Simulation summary

inverse perovskite La3InN by DFT (PBEsol) => volume 26.0 Å³ per atom; vs experiment: volume 26.96 Å³/atom (diffraction)
magnesium telluride (MgTe) in P4_2/mnm by PET-MAD-S 1.6+D3(BJ) (machine-learned potential) => volume 34.6 Å³ per atom; vs experiment: MgTe (P63mc): volume 32.42 Å³/atom (diffraction)
ordered InAs0.5Sb0.5 in P4/nmm by r2SCAN meta-GGA => volume 26.8 Å³ per atom
Au4Al2Sn3BiSb2 in I-42m by MACE-MPA-0 (machine-learned potential) => volume 24.9 Å³ per atom
ScHfGe4 in Pm by HSE12s => volume 18.0 Å³ per atom
Ba3GaN3 in P6_3/m by DFT-LDA => volume 21.5 Å³ per atom
SrCaCdAsSb in Cmc2_1, uniaxially strained by -2% along [100] by MS0 => volume 29.5 Å³ per atom
WGa in Cmcm by HSE06 hybrid DFT => volume 15.1 Å³ per atom
ZrAs in R3m by OFR2 => volume 20.1 Å³ per atom; vs experiment: ZrAs (P63/mmc): volume 20.16 Å³/atom (diffraction)
LuPtP in P-6m2 by MS0 => volume 17.8 Å³ per atom
Y6Al2C in Fm-3m by DFT (PBEsol) => volume 24.5 Å³ per atom
zinc tin trioxide (ZnSnO3) in R32 by DFT (PBEsol) => volume 11.4 Å³ per atom
NiAsTe in Pmn2_1 by SevenNet-l3i5 (machine-learned potential) => volume 19.5 Å³ per atom
BaMg2Bi2 in I4/mmm by r2SCAN meta-GGA => volume 32.6 Å³ per atom; vs experiment: BaMg2Bi2 (P-3m1): volume 33.63 Å³/atom (diffraction)
Mg3Y6AlIn2 in Immm by HSEsol => volume 25.2 Å³ per atom
Hf5Au in P4/mmm by DFT (PBEsol) => volume 20.6 Å³ per atom